Computed values

DFT (r2SCAN) gives Au5Cu in Amm2 a cell parameter a of 4.718 Å, a cell length b of 2.929 Å, a unit-cell edge length c of 14.52 Å, a density of 17.35 g/cm³, a mean nearest-neighbour (NN) spacing of 2.763 Å and a min. internuclear distance of 2.724 Å.
DFT (r2SCAN) gives La4GeP2Se in P2/m a cell parameter a of 7.517 Å, a cell length b of 4.317 Å and a unit-cell edge length c of 7.527 Å.
DFT-PBEsol gives Be substituting for Mn (5-fold site) in Mn3N2 in I4/mmm (1 out of 24) a cell parameter a of 2.801 Å, a unit-cell edge length c of 11.56 Å, an average nearest-neighbor distance at the 5-coordinate dopant site of 1.936 Å and a volume change per atom of -1.004 %.
DFT (r2SCAN) predicts that Pb2CuO2F2 in Fmmm has a cell parameter a of 5.616 Å, a cell length b of 5.623 Å, a unit-cell edge length c of 13.38 Å, a density of 8.617 g/cm³, a mean nearest-neighbour (NN) spacing of 2.299 Å and a mean separation ⟨d⟩ between lead and its 8 closest neighbors of 2.598 Å.
DFT (r2SCAN) gives Pd substituting for Co in CoSi4 in I4/mmm (1 out of 5) a cell parameter a of 3.802 Å, a unit-cell edge length c of 10.02 Å, an average nearest-neighbor distance at the 8-coordinate dopant site of 2.449 Å and a volume change per atom of 3.924 %.
DFT (r2SCAN) gives Sb substituting for Pb in PbHg3Te4 in P-43m (1 out of 4) a cell parameter a of 6.758 Å, an average nearest-neighbor distance at the 4-coordinate dopant site of 3.002 Å and a volume change per atom of -0.181 %.
hybrid DFT (HSE06) predicts that MgP4 in P2_1/c has a cell parameter a of 5.158 Å, a cell length b of 5.080 Å, a unit-cell edge length c of 7.525 Å, a density of 2.524 g/cm³, a mean nearest-neighbour (NN) spacing of 2.261 Å and a β (conventional cell) of 98.48 °. Experimentally, it has a = 5.144, b = 5.085, c = 7.526 Å (on the paper's own axes) and a density of 2.56 g/cm³ (CdP4 type, powder, directly measured density).
r²SCAN+D3(BJ) predicts that Bi substituting for Zr (site 1 of 4) in HfZr4Se7Te3 in P3m1 (25% Bi) has a cell parameter a of 3.848 Å, a unit-cell edge length c of 32.45 Å, an average nearest-neighbor distance at the 6-coordinate dopant site of 2.975 Å and a volume change per atom of 2.513 %.
DFT (r2SCAN) gives Ti9NbZn2 in P4/mmm a cell parameter a of 4.025 Å and a unit-cell edge length c of 12.28 Å.
DFT (r2SCAN) predicts that Ir substituting for Rh (14-fold site) in Hf4Rh3Zn in I4/mmm (1 out of 12) has a cell parameter a of 4.632 Å, a unit-cell edge length c of 13.13 Å, an average nearest-neighbor distance at the 14-coordinate dopant site of 3.033 Å and a volume change per atom of 0.135 %.
DFT (r2SCAN) gives Ca substituting for Rb (next to 3 Cu, 4 K, 4 Rb and 3 Sb) in Rb3K2CuSb2 in R-3m (1 out of 12) a cell parameter a of 6.018 Å, a unit-cell edge length c of 28.75 Å, an average nearest-neighbor distance at the 14-coordinate dopant site of 3.778 Å and a volume change per atom of -0.471 %.
DFT (r2SCAN) gives H substituting for N in epsilon-TaN in P-62m (1 out of 18) a cell parameter a of 5.190 Å, a unit-cell edge length c of 2.922 Å, an average nearest-neighbor distance at the 5-coordinate dopant site of 2.125 Å and a volume change per atom of -0.271 %.
DFT-PBEsol predicts that a (010)-oriented film of Al2Cu (around 8 Å thick, {110} surface in the parent cubic setting) has a cell parameter a of 4.596 Å, a cell length b of 6.661 Å, a mean nearest-neighbour (NN) spacing of 2.551 Å and a separation of the outermost nuclei along the surface normal of 7.051 Å.
DFT (r2SCAN) predicts that Se substituting for Sb (next to 4 Al) in GaAl3Sb4 in Amm2 (1 in 16) has a cell parameter a of 4.377 Å, a cell length b of 8.685 Å, a unit-cell edge length c of 12.26 Å, an average nearest-neighbor distance at the 4-coordinate dopant site of 2.606 Å and a volume change per atom of -0.895 %.
DFT (r2SCAN) gives Ge substituting for C in SiC2N4 in Pn-3m (1 out of 16) a cell parameter a of 6.581 Å, an average nearest-neighbor distance at the 2-coordinate dopant site of 1.622 Å and a volume change per atom of -2.947 %.
DFT (r2SCAN) gives Pb substituting for Tl (6-fold site) in Tl2MoO4 in C2 (1 in 8) a cell parameter a of 10.33 Å, a cell length b of 6.500 Å, a unit-cell edge length c of 8.011 Å, an average nearest-neighbor distance at the 6-coordinate dopant site of 2.711 Å and a volume change per atom of -1.508 %.
DFT (r2SCAN) predicts that gamma-TiAl in P4/mmm has a cell parameter a of 2.813 Å and a unit-cell edge length c of 4.057 Å. As measured, TiAl (tetragonal P4/mmm) has a = 2.826, c = 4.074 Å (phase in multiphase Dy-doped Ti-Al alloy, XRD Rietveld refinement).
hybrid DFT (HSE06) gives Hf substituting for Ti (site 1 of 4) in Ti2Pt2GeSi in R3m (25% Hf doping) a cell parameter a of 4.201 Å, a unit-cell edge length c of 41.22 Å, an average nearest-neighbor distance at the 4-coordinate dopant site of 2.633 Å and a volume change per atom of 2.803 %.
DFT-PBEsol predicts that a (110)-oriented film of Sc2PtPd (thickness ≈ 9 Å) has a cell parameter a of 4.612 Å, a cell length b of 6.522 Å, a mean nearest-neighbour (NN) spacing of 2.727 Å and a separation of the outermost nuclei along the surface normal of 6.973 Å.
DFT (r2SCAN) gives YRh4Ga2Al in R-3m a cell parameter a of 4.334 Å, a unit-cell edge length c of 22.16 Å, a density of 9.216 g/cm³, a mean nearest-neighbour (NN) spacing of 2.561 Å and a min. internuclear distance of 2.465 Å.
DFT (r2SCAN) gives Ta substituting for vanadium in VMo7 in P4/mmm (1 out of 4) a cell parameter a of 4.438 Å, a unit-cell edge length c of 6.280 Å, an average nearest-neighbor distance at the 8-coordinate dopant site of 2.745 Å and a volume change per atom of 0.945 %.
DFT (r2SCAN) gives In substituting for Mg (2-fold site) in BaMg5Au2 in Immm (1 out of 20) a cell parameter a of 4.410 Å, a cell length b of 8.181 Å, a unit-cell edge length c of 10.94 Å, an average nearest-neighbor distance at the 2-coordinate dopant site of 2.808 Å and a volume change per atom of -0.067 %.
DFT (r2SCAN) gives Ta2MoSi2C5 in P3m1 a cell parameter a of 3.215 Å and a unit-cell edge length c of 13.79 Å.
DFT (r2SCAN) predicts that Pt substituting for Ge in chalcopyrite ZnGeAs2 (1 out of 8) has a cell parameter a of 5.695 Å, a unit-cell edge length c of 11.08 Å, an average nearest-neighbor distance at the 4-coordinate dopant site of 2.402 Å and a volume change per atom of -0.294 %.